Computed values

We ran HSE06@PBE on Zn3CdS3Se (Cm) and found that its calculated band gap E_g is 2.66 eV.
When the (110) surface of zinc-blende CdS (F-43m) (16.5 Å film) is calculated with HSEsol, the calculated band gap E_g is 2.24 eV. Measurements on bulk CdS (sphalerite, F-43m) find a band gap of 2.4 eV.
When a 2D sheet of vanadyl molybdate (P4/n) (2-layer stack) is calculated with rVV10, the calculated band gap E_g is 0.00 eV. Measurements on bulk VMoO5 (P4/n) find an optical gap of 0.9 eV (direct allowed plot, lower of two edges, photoacoustic spectroscopy).
We ran DFT-LDA on a 2D sheet of FeNiCl4 (C2/m) (2-layer stack) and found that its calculated band gap E_g is 0.00 eV.
When a (0001)-oriented surface of CaMg2Bi2 (P-3m1) (film 22.8 angstroms in thickness) is calculated with PBE0@PBE, the calculated band gap E_g is 1.79 eV.
We ran HSE06@PBE on Mg3SiGe2N3P3 (P31m) and found that its calculated band gap E_g is 2.31 eV.
When Rh (Fm-3m) is calculated with PBEsol+SOC, the calculated band gap E_g is 0.00 eV. Measurements on Rh (Fm-3m) find a band gap of 0 eV (a metal, no gap).
When a (100)-oriented surface of AlGaN2 (P-4m2) (film 14.1 angstroms in thickness) is calculated with PBE+D3(BJ), the calculated band gap E_g is 2.12 eV.
When AlBCO (P3m1) is calculated with HSE, the calculated band gap E_g is 2.36 eV.
We ran GGA-PBE on a (100)-oriented surface of bronze-phase titania (film 11.7 angstroms in thickness) and found that its calculated band gap E_g is 2.79 eV. Measurements on TiO2 (TiO2 (B), C2/m) find a band gap of 3.0 eV (n-type).
When Sc2TaNbO8 (Cmmm) is calculated with HSE, the calculated band gap E_g is 3.73 eV.
We ran GGA-PBEsol on a (11-20)-oriented surface of CaCuP (P6_3/mmc) (film 4.0 angstroms in thickness) and found that its calculated band gap E_g is 0.94 eV. Measurements on CaCuP (hexagonal, planar Cu-P sheets, P63/mmc) find an optical gap of 2.5 eV (film, optical transmission and reflection).
We ran PBE0@PBE on a film, in (110) orientation, of MgZnO2 (~8 Å thick ({100} of the parent cubic lattice), outermost Zn replaced by Ge) and found that its calculated band gap E_g is 3.68 eV.
We ran HSE on the (110) surface of InAlN2 (I-42d) (8.3 Å film) and found that its calculated band gap E_g is 2.05 eV. In experiments on Al0.5In0.5N (alloy, wurtzite, P63mc), the optical gap is 2.56 eV (film, sputtered on sapphire, degenerate n-type 10^20-10^21 cm-3, Burstein-Moss shifted).
When a (001)-oriented surface of hafnium germanate (I4_1/a) (film 7.8 angstroms in thickness) is calculated with GGA-PBE, the calculated band gap E_g is 3.42 eV.
We ran GGA-PBEsol on the (11-20) surface of Hg2STe (R3m) (8.8 Å film) and found that its calculated band gap E_g is 0.66 eV.
We ran GGA-PBEsol on Na2SnBi5 (I4/mmm) and found that its calculated band gap E_g is 0.00 eV.
We ran GGA-PBEsol on InGaPAs (Cm) (remark: doubtful: the gap is so narrow that the bands may be crossed or inverted) and found that its calculated band gap E_g is 0.14 eV.
When the (10-10) surface of wurtzite CdTe (P63mc) (4.0 Å film) is calculated with DFT-LDA, the calculated band gap E_g is 1.58 eV. When CdTe (P63mc) is measured, the band gap is 1.47 eV (film, UV-Vis absorption).
We ran WC on a (100)-oriented surface of orthorhombic strontium zirconium oxide (Pnma) (film 8.7 angstroms in thickness) and found that its calculated band gap E_g is 3.53 eV.
When PbSb2O6-type SrSb2O6 (P-31m) is calculated with HSEsol, the calculated band gap E_g is 4.63 eV. In the lab, it shows a band gap of 5.0 eV (powder, optical).
When the (10-10) surface of wurtzite MgO (P63mc) (5.7 Å film) is calculated with HSE03, the calculated band gap E_g is 4.14 eV. When bulk MgO (rock-salt, Fm-3m) is measured, the band gap is 7.8 eV (approximate).
When the (0001) surface of corundum-type In2O3 (R-3c) (4.8 Å film) is calculated with HSE06@PBE, the calculated band gap E_g is 2.69 eV. In the lab, bulk In2O3 (corundum (α), R-3c) shows an optical gap of 3.7 eV.
We ran PBEsol+D3(BJ)-ATM on a (110)-oriented surface of chalcopyrite silver indium diselenide (I-42d) (film 8.6 angstroms in thickness) and found that its calculated band gap E_g is 1.09 eV. In experiments on bulk AgInSe2 (chalcopyrite, I-42d), the band gap is 1.24 eV.
When Mg2OsH6 (Fm-3m) is calculated with HSE06@PBE, the calculated band gap E_g is 4.62 eV.
When a (11-20)-oriented surface of SnSi2Ge3 (P3m1) (4.1 Å film with H-terminated surfaces) is calculated with GGA-PBEsol, the calculated band gap E_g is 1.95 eV.
We ran GW (G0W0 from PBE) on ferroelectric LN (R3c) and found that its calculated band gap E_g is 5.00 eV. Measurements on it find an optical gap of 3.8 eV (single crystal, approximate, absorption edge at 330 nm).
We ran r²SCAN on a (110)-oriented surface of beta-manganese pyrovanadate (film 5.1 angstroms in thickness) and found that its calculated band gap E_g is 1.58 eV. As measured, bulk Mn2V2O7 (beta, monoclinic thortveitite-like, C2/m) has a band gap of 1.75 eV (powder, UV-vis diffuse reflectance).
When a 2D sheet of GeBi2Se2Te2 (R3m) (number of layers: 1) is calculated with rev-vdW-DF2, the calculated band gap E_g is 0.65 eV.
We ran GGA-PBEsol on zinc tin nitride (P3m1) and found that its calculated band gap E_g is 0.00 eV.
We ran HSE06@PBE on MgZnSe2 (P3m1) and found that its calculated band gap E_g is 2.66 eV.
We ran r²SCAN on a (10-10)-oriented surface of dhcp potassium metal (P6_3/mmc) (film 8.2 angstroms in thickness) and found that its calculated band gap E_g is 0.00 eV. Experimentally, bulk K (Im-3m) has a band gap of 0 eV (a metal, no gap).